Benchmark for C6H7N3OS (P-1)

Volume: calculated: r2SCAN+rVV10 9.27 Å³/atom | experiment: 9.78 Å³/atom (123 K, diffraction)